Calculated properties

BaMn2As2 [I4/mmm] was studied in HSE06, where its computed E_gap equals 1.05 eV. In the lab, it shows a band gap of 0.86 eV (single crystal, infrared transmission).

Within r2SCAN, Pa7Fe [Cmcm] is found to have a ΔH_f of 0.02 eV/atom.

BaCu2O4 [I4_1/a] was studied in r2SCAN, where its mean atomic volume equals 13.3 Å3/atom.

KTa3S6 [R32] was studied in r2SCAN+rVV10, where its width of the transparency window above the lowest plasmon equals 1.32 eV, its width of the hyperbolic energy window equals 0.75 eV, its CIELAB chroma equals 8, its L* equals 54, its a* (redness/greenness) equals 2 and its CIE b* equals -8.